DFT results

[PBEsol] MgCu3B in P63/mmc: lowest optical phonon at the zone centre (negative if imaginary) = -128.8 cm⁻¹
[r2SCAN] K2TlVSe4 in I-42m, pressurized to 1.5 GPa (remark: without LO-TO splitting): highest zone-center phonon = 379 cm-1
[HSE06] Y3ScO6 in R-3, -1% uniaxial strain along [11-20]: theoretical band gap = 6.20 eV
[r2SCAN] YLu3Sb2Se2 in Cm (remark: without LO-TO splitting): highest zone-center phonon = 183 cm-1
[HSE12] ReMn2Ga in Fm-3m: theoretical band gap = 0.00 eV
[PET-OMat-S (machine-learned potential)] Cd7Sn3 in C2/m: volume = 24.7 Å³/atom
[r2SCAN] SrBi2O6 in P-31m, +3% biaxial strain in the (10-10) plane: energy relative to the unstrained cell = 10.67 meV/atom, mean in-plane stress, positive in tension = 3.462 GPa
[r2SCAN] Y5Pb2O12 in C2/m, constrained to the Y5Ge2O12 lattice (remark: without LO-TO splitting): highest zone-center phonon = 740 cm-1
[LDA (VWN)] Sn3S2Se4 in P-3m1, +1.5% biaxial strain in the (0001) plane: theoretical smallest direct gap = 0.957 eV
[GFN1-xTB (tight binding)] Pt in Fm-3m: volume = 17.3 Å³/atom [experiment: volume = 15.08 Å³/atom (diffraction)]
[r2SCAN] AgCuF6 in R-3 (remark: doubtful): lowest optical phonon at the zone centre (negative if imaginary) = 132.6 cm⁻¹
[rVV10] SnSeTe in P-3m1, constrained to the TiSeTe lattice: mean distance to the nearest neighbour = 2.853 Å, mean distance from the Sn site to its 6 nearest neighbours = 2.853 Å